DFT results

Crystal & Symmetry & System & Theory & Remark & Result & measured \\
\hline
Ca3PdNi & P2_1/m & (010) slab, 4.2 Å slab & optB88-vdW & - & E_vac − EF 1.93 eV & - \\
1T-SnSe2 & - & titanium-for-tin substitution, 1 in every 9 substituted & rev-vdW-DF2 & - & theoretical HOMO-LUMO gap 0.075 eV & - \\
Li8Pb3 & C2/m & germanium-for-lead substitution (14-fold site), 1 in every 9 substituted & r²SCAN & - & lattice constant a 8.168 Å; unit cell dimension b 4.701 Å; c lattice constant 10.93 Å; mean dopant–neighbour distance over the 14 closest atoms 3.021 Å; volume change per atom -2.306 % & - \\
Ba6S5Te & C2/m & neutral hydrogen interstitial defect, cell size N_atoms = 36 & TM & - & M_tot per cell 1 Bohr magnetons; largest local spin magnetic moment μ_spin 0.178 Bohr magnetons & - \\
ordered ScAs0.5Sb0.5 & C2/m & - & r²SCAN & - & volume per atom 22.9 Å^3/atom & - \\
Mo2Ru3Si3Ge2 & P2/m & - & r2SCAN+rVV10 & - & D(E) averaged from about 0.4 eV below to about 0.4 eV above EF 0.591 states/eV per atom & - \\
CsVI3 & P6_3/mmc & - & MGGAC & not the ground state & largest local spin magnetic moment μ_spin 2.704 Bohr magnetons & ordered moment 1.64 μB (for V, extrapolated to 0 K, by neutron scattering) \\
RhTeBr & C2/m & - & rVV10 & - & directionally averaged hole effective mass (harmonic mean) 0.727 m_e; Hill shear modulus 18.32 GPa; polycrystalline Young's modulus (Hill) 47.28 GPa; ν (Hill average) 0.290 & - \\
Zr2PtSi2 & P4/mbm & - & r2SCAN+SOC & - & formation energy -1.08 eV per atom & - \\
CsKS & P4/nmm & (100) slab, 10.1 Å slab & PBEsol & - & VBM depth below vacuum 2.94 eV & - \\
Sc3PdAl3Si2 & P-62m & - & WC & doubtful: it includes the strain energy of another functional's geometry & formation energy -0.84 eV per atom & - \\
Tl2ReCl6 & Fm-3m & bromine-for-chlorine substitution, 1 in every 24 substituted & DD-r2SCANH & not the ground state & theoretical max. energy gap near EF 3.046 eV; theoretical HOMO-LUMO gap 3.046 eV; M_tot per cell 10 Bohr magnetons; largest local spin magnetic moment μ_spin 2.699 Bohr magnetons & - \\
Sr2Pd5Au5 & Pmmm & Ag substituting for Au (12-fold site), 1 in 10 & r²SCAN & - & lattice constant a 4.476 Å; unit cell dimension b 5.540 Å; c lattice constant 9.645 Å; mean dopant–neighbour distance over the 12 closest atoms 2.987 Å; volume change per atom -0.021 % & - \\
Ba2Li2HfS5 & C2/m & - & PBEsol & - & lattice constant a 13.47 Å; unit cell dimension b 3.957 Å; c lattice constant 9.611 Å; crystallographic density Dx 4.638 g cm⁻³; mean nearest-neighbour distance 2.527 Å; mean interatomic distance between lithium and its 4 nearest neighbouring atoms 2.389 Å & - \\
ScInGa2O6 & Cm & neutral vacancy on the oxygen sublattice (next to 1 Ga), cell size N_atoms = 30 & PBE0 & - & theoretical max. energy gap near EF 2.670 eV; theoretical HOMO-LUMO gap 2.670 eV & - \\
Co7Al & Fm-3m & gallium-for-cobalt substitution (next to 12 Co), 1 in every 28 substituted & HSE06 & - & D(E) averaged from about 0.4 eV below to about 0.4 eV above EF 0.269 states/eV per atom; spin polarisation of the electronic states near the Fermi level -10.17 %; largest local spin magnetic moment μ_spin 1.789 Bohr magnetons & - \\
BaSn2Te3 & P-1 & (010) slab, 20.9 Å slab & PBEsol & - & surface formation energy 0.32 J/m^2 & - \\
ordered In0.6Al0.4P0.6Sb0.4 & Cm & germanium-for-phosphorus substitution (site 3 of 3), 1 in every 9 substituted & HSE06 & doubtful: it includes the strain energy of another functional's geometry & substitution energy 1.69 eV & - \\
Ru2IrCo4 & R3m & (11-20) slab, 5.2 Å slab & PBEsol & - & surface formation energy 2.93 J/m^2 & - \\
Cs2Cd2AsBi & P4mm & neutral cesium self-interstitial, 24-atom supercell, referenced to the pure elements & r2SCAN+SOC & doubtful: it includes the strain energy of another functional's geometry & formation energy 1.91 eV & - \\
FeAl6Ge2 & P-62m & - & r2SCAN+rVV10 & - & formation energy -0.03 eV per atom & - \\
YNiGa2 & Cmcm & - & r²SCAN & - & D(E) averaged from about 0.4 eV below to about 0.4 eV above EF 0.389 states/eV per atom; Hill shear modulus 55.29 GPa; polycrystalline Young's modulus (Hill) 140.1 GPa; ν (Hill average) 0.266; aggregate compressional wave velocity VP 4.998 km/s; isotropic aggregate VS 2.820 km/s & - \\
Zr3C & - & (11-20) slab, with a thickness of about 8 Å & r²SCAN & - & theoretical VBM–CBM gap 0.00 eV & - \\
CaTiP2O8 & C2/m & silicon-for-phosphorus substitution, 1 in every 6 substituted & PBEsol & - & theoretical max. energy gap near EF 2.350 eV; theoretical HOMO-LUMO gap 0.119 eV & - \\
Fe2Co & Fmmm & (001) slab, 11.9 Å slab & PBEsol & - & E_vac − EF 4.91 eV & - \\
Co7Pd4Ni3 & P3m1 & - & EAM (force field) & - & C44 50.06 GPa; ν (Hill average) 0.346 & - \\
K2MnCl4Br2 & I4/mmm & - & PBEsol & without LO-TO splitting & highest-frequency Γ mode without LO–TO splitting 347 cm^-1 & - \\
B5SbAs4 & R3m & neutral vacancy on the boron sublattice (site 3 of 5), cell size N_atoms = 30 & LDA & - & theoretical max. energy gap near EF 0.243 eV; theoretical HOMO-LUMO gap 0.000 eV & - \\
Ca2MnSnSe4 & P2/m & neutral vacancy on the calcium sublattice (site 2 of 2), cell size N_atoms = 32 & PBEsol+DMFT & - & maximum dynamically screened moment of a d shell in the paramagnetic state 4.847 Bohr magnetons; maximum equal-time d-shell moment 4.863 Bohr magnetons & - \\
HfNbCoGe2 & C2/m & - & PET-OMat-S (machine-learned potential) & - & Hill shear modulus 69.31 GPa; polycrystalline Young's modulus (Hill) 182.3 GPa; highest Γ-point phonon frequency of the simulation cell 322.8 cm^-1; ν (Hill average) 0.315; aggregate compressional wave velocity VP 5.097 km/s; isotropic aggregate VS 2.647 km/s & - \\
TiNi2Al5 & I4/mmm & (100) slab, 5.9 Å slab & MEAM (force field) & - & surface formation energy 1.47 J/m^2 & - \\
Rb2LiAlF6 & P-3m1 & (11-20) slab, 8.8 Å slab & HSE06 & - & theoretical VBM–CBM gap 7.26 eV & - \\